Simulation summary

At the PET-MAD-S 1.6 (machine-learned potential) level, Ag3Br2I (space group I4/mmm, No. 139) shows an atomic volume of 26.0 Å^3/atom. In the lab, NiSi (Pnma) shows a volume of 12.15 Å³/atom (diffraction). At the SevenNet-0 (machine-learned potential) level, ε-FeSi-type NiSi shows an atomic volume of 11.5 Å^3/atom. At the GFN1-xTB (tight binding) level, AlGa3P3As (space group Amm2) shows an atomic volume of 22.4 Å^3/atom. Measurements on Si (Fd-3m) find a volume of 20.02 Å³/atom (298 K, diffraction). At the PBEsol level, Si-XII shows an atomic volume of 17.7 Å^3/atom. As measured, GaAs (F-43m) has a volume of 22.59 Å³/atom (diffraction). According to GFN1-xTB (tight binding), GaAs has an atomic volume of 24.1 Å^3/atom. At the PET-OMat-S (machine-learned potential) level, NaLi3ScNbN4 (space group Pm, No. 6) shows an atomic volume of 11.5 Å^3/atom. At the LDA level, TiCoNiSi6 (space group I4mm) shows an atomic volume of 13.6 Å^3/atom. At the PBE+D3(BJ) level, Ga6Te2SSe3 (space group P321, No. 150) shows an atomic volume of 25.9 Å^3/atom.